First-principles data

## PdAl$_{2}$ (Fm$\bar{3}$m), -1% biaxial strain in the (110) plane
SevenNet-l3i5 (machine-learned potential) results
mean atomic volume: 17 Å3/atom

## CoNi$_{5}$ (P$\bar{6}$2m), -1% biaxial strain in the (0001) plane
EAM (force field) results
mean atomic volume: 11 Å3/atom

## Ge$_{8}$Cd$_{2}$SeS$_{5}$Te$_{4}$ (Cm)
MACE-MPA-0 (machine-learned potential) results
mean atomic volume: 25 Å3/atom

## VGaF$_{3}$ (Pm$\bar{3}$m), +2% biaxial strain in the (001) plane
r2SCAN0 results
mean atomic volume: 14 Å3/atom

## HP2-SiS$_{2}$
r2SCAN results
mean atomic volume: 23 Å3/atom
experiment: SiS2 (I-42d): volume 21.34 Å³/atom (diffraction)

## CoNi (Pmma), at 5 GPa
MACE-MPA-0 (machine-learned potential) results
mean atomic volume: 11 Å3/atom

## MnCo$_{7}$ (Fm$\bar{3}$m), at 9 GPa
PBEsol results
mean atomic volume: 10 Å3/atom

## V9O17 (P-1)
PBEsol results
mean atomic volume: 10 Å3/atom
experiment: volume 9.96 Å³/atom (diffraction)

## Ba$_{3}$WO$_{6}$ (Fm$\bar{3}$m)
HSE06 results
mean atomic volume: 17 Å3/atom

## Zr$_{2}$NiGeSi (C2/m), +2.4% biaxial strain in the (001) plane
SevenNet-l3i5 (machine-learned potential) results
mean atomic volume: 17 Å3/atom

## Sr2Al2O5 (Immm)
r2SCAN results
mean atomic volume: 20 Å3/atom

## TaCu$_{3}$Al$_{2}$ (P6$_{3}$/mmc)
SevenNet-0 (machine-learned potential) results
mean atomic volume: 14 Å3/atom

## Pt$_{2}$AgNiSi$_{4}$ (Pm), +3% biaxial strain in the (001) plane
r2SCAN results
mean atomic volume: 15 Å3/atom

## ReSTe (F$\bar{4}$3m)
HSE06 results
mean atomic volume: 21 Å3/atom
experiment: volume 21.19 Å³/atom (diffraction)

## ScAuPd$_{4}$ (F$\bar{4}$3m)
r2SCAN results
mean atomic volume: 17 Å3/atom

## TaNb$_{2}$WSe$_{8}$ (P$\bar{6}$m2)
r2SCAN+rVV10 results
mean atomic volume: 22 Å3/atom